First-principles data

| Compound | Symmetry | System | expt. | Method | Calculated band gap [eV] |
|---|---|---|---|---|---|
| orthorhombic NiAgCu₃ | Imm2, no. 44 | - | - | HSE06 hybrid DFT | 0.00 |
| Mo2Ge | P-31m | - | - | LAK | 0.00 |
| monoclinic Ba₂YAg₅S₆ | C2/m, no. 12 | - | - | HSE06 hybrid DFT | 2.09 |
| orthorhombic W₃Mo₃Al₂ | Pmm2, no. 25 | - | - | HSE06 hybrid DFT | 0.00 |
| Pb3O4 | Pbam | +1.5% biaxial strain in the (100) plane, other dimensions held | unstrained Pb3O4 (P42/mbc): band gap = 2.1 eV (powder, optical) | HSE06 hybrid DFT | 1.86 |
| monoclinic Ca₅B₃O₉F | Cm, no. 8 | - | - | PBEsol+D3(BJ) | 4.20 |
| LaAgZnAs2 | P3m1 | on the lattice of LaAgZnP2 | - | HSE06 hybrid DFT | 0.61 |
| TiAl5 | Amm2 | - | - | HSE03 | 0.00 |
| tetragonal LaFe₂C₂ | I4/mmm, no. 139 | (001) plane strained biaxially by +4.5% | - | DFT-LDA | 0.00 |
| tetragonal K₂SrMgBi₂ | P-4m2, no. 115 | - | - | PBE0 | 1.59 |
| orthorhombic HF | Cmc2₁, no. 36 | P = 1 GPa | - | rVV10 | 7.55 |
| triclinic Zn₃CdSSe₂Te | P1, no. 1 | +1.6% [001] uniaxial strain | - | GGA-PBEsol | 0.90 |
| tetragonal ZnIn₂ZrN₄ | I-4, no. 82 | constrained to the ZnSc₂ZrN₄ lattice | - | PBEsol0 | 3.28 |
| Na2LaBiTeS3 | Pm | +1% uniaxial strain along [001], other dimensions held | - | GW (G₀W₀@r2SCAN) | 2.77 |
| rutile SnO2 | P42/mnm | +1.5% shear strain between [100] and [001] | unstrained SnO2 (P42/mnm): band gap = 3.3 eV (powder, diffuse-reflectance absorption edge) | DD-r2SCANH | 3.70 |
| tetragonal W₅Mo₃ | P-4m2, no. 115 | - | - | GGA-PBEsol | 0.00 |
| Cs2GeF2Cl4 | I4/mmm | +3% biaxial strain in the (001) plane, other dimensions held | - | r2SCAN meta-GGA | 3.78 |
| hexagonal Na₂Ba | P6₃/mmc, no. 194 | - | - | DFT-LDA | 0.00 |
| tetragonal LiGaSe₂ | P-4m2, no. 115 | constrained to the LiGaS₂ lattice | LiGaSe2 (Pna21): band gap = 3.66 eV (at 80 K, from the optical absorption edge, on a single crystal) | HSE06 hybrid DFT | 2.88 |
| CdHgZn2Te4 | I-4 | - | - | evGW0@PBEsol | 1.23 |
| tetragonal BaPb₃O₄ | I4mm, no. 107 | - | - | MN15 | 4.22 |
| trigonal Cd₃ZnSe₄ | P3m1, no. 156 | constrained to the Cd₃ZnS₄ lattice | - | HSE06 hybrid DFT | 1.97 |
| post-perovskite MgSiO₃ | - | +1% [010] uniaxial strain | unstrained MgSiO3 (enstatite, Pbca): band gap = 8.8 eV (300 K, normal-incidence specular reflectance) | HSE06 hybrid DFT | 6.95 |
| orthorhombic SnC₅Si₂ | Amm2, no. 38 | - | - | r2SCAN meta-GGA | 0.00 |
| orthorhombic KRbNa₂Cd₂Te₄ | C222, no. 21 | - | - | LDA (VWN) | 0.87 |
| monoclinic MgCdCuInSe₄ | Cm, no. 8 | - | - | HSE12s | 1.15 |
| trigonal FrAu₃S₂ | P-3m1, no. 164 | - | - | HSE06 hybrid DFT | 2.98 |
| Sc2ZrN3 | Immm | -0.5% uniaxial strain along [010] | - | HSE06 hybrid DFT | 0.00 |
| β-Sn | I4₁/amd, no. 141 | [100] axis strained by -3.6%, remaining dimensions unchanged | unstrained Sn (I41/amd): band gap = 0 eV (a metal, no gap) | TM | 0.00 |
| tetragonal ScHfTi₂Sb₂ | I4mm, no. 107 | - | - | GGA-PBEsol | 0.00 |
| tetragonal Cu₂Bi₂O₂SSe | P4mm, no. 99 | - | BiCuOS0.5Se0.5 (alloy, P4/nmm): band gap = 0.89 eV (infrared diffuse reflectance) | DFT-LDA | 0.33 |
| orthorhombic TiV₂Ga₃ | Cmmm, no. 65 | +2.4% [010] uniaxial strain | - | r2SCAN meta-GGA | 0.00 |